Calculated properties

[PBE+D3(BJ)] zinc-blende InSb (F-43m), -2% uniaxial strain along [001]: energy relative to the unstrained cell = 1.384 meV/atom, uniaxial stress, positive in tension = -0.644 GPa
[DFT (PBEsol)] PtS2, sheet: lowest optical phonon at the zone centre (negative if imaginary) = 300.2 cm⁻¹
[DFT-LDA] VSe2 (P-3m1) (remark: not the ground state): bulk modulus = 50 GPa [observed: bulk modulus 46.5 GPa (1T trigonal, 300 K, high-pressure powder x-ray diffraction)]
[LDA+U] NiRh2O4 (Fd-3m, no. 227) (remark: not the ground state): net moment = 0.00 μB per atom